Calculated properties

ScSbSeTe2 (P21/m), -4.5% biaxial strain in the (001) plane by GGA-PBEsol → hole effective mass mh* harmonically averaged over directions 0.533 mₑ
HgZnSe2 (P3m1) by Stillinger-Weber (force field) → G_VRH 22.51 GPa, Hill-averaged Young's modulus 59.90 GPa, elastic tensor component C11 100.4 GPa, elastic tensor component C12 47.17 GPa, elastic tensor component C13 38.56 GPa, elastic tensor component C33 84.51 GPa
zinc-blende SZn (F-43m) by GGA-PBEsol → volume 19.2 Å³/atom; vs experiment: volume = 19.78 Å³/atom (diffraction)
ordered In0.25Ga0.75Sb0.25As0.75 (Pmm2) by revPBE → computed band-gap energy 0.00 eV
ordered Ni3Ga0.5Al0.5 (P4/mmm), pressurized to 1.5 GPa by WC → density of states N(E) averaged over approximately EF ± 0.2 eV 0.926 states/eV per atom, spin polarization around the Fermi energy -33.58 %, maximum site-projected spin moment 0.230 μ_B
ordered Sn0.5Si0.5Se2 (Fmm2) by GGA-PBEsol (remark: doubtful: it includes the strain energy of another functional's geometry) → ΔEf -0.25 eV atom⁻¹
Ga2AsSb (Pmm2) by r²SCAN → ΔEf -0.31 eV atom⁻¹
Cu (Fm-3m) by EAM (force field) → G_VRH 47.98 GPa, Hill-averaged Young's modulus 129.0 GPa, elastic tensor component C11 170.1 GPa, elastic tensor component C12 121.8 GPa, elastic tensor component C44 75.83 GPa, VRH Poisson's ratio 0.344; vs experiment: shear modulus = 45 GPa (291 K), Young's modulus = 125 GPa (fcc), C11 = 169 GPa (cubic, 298 K), C12 = 121.4 GPa (fcc), C44 = 75.4 GPa (single crystal, 298 K, adiabatic), Poisson's ratio = 0.35 (fcc)
AlNaNb2O6 (P4/mmm) by GGA-PBE → mass density 4.321 g/cm3, average distance from each atom to its closest neighbor 2.156 angstrom, length of lattice vector a 3.991 angstrom, unit-cell parameter c 8.007 angstrom, mean bond length between the Al site and its 12 nearest neighbours 2.840 angstrom
InLiO (P4/mmm), pressurized to 2.5 GPa by GGA-PBEsol → density of states N(E) averaged over approximately EF ± 0.2 eV 0.145 states/eV per atom
Ge4IrNi3 (P21/m) by MACE-MPA-0 (machine-learned potential) → volume 14.4 Å³/atom
AgGaMgPt (F-43m), pressurized to 2 GPa by GGA-PBEsol → length of lattice vector a 6.301 angstrom, mass density 10.54 g/cm3, average distance from each atom to its closest neighbor 2.728 angstrom, shortest Pt–X distance (X in the first shell) 2.728 angstrom, maximum distance from Pt to its first-shell neighbors 2.728 angstrom, relative volume change -1.517 %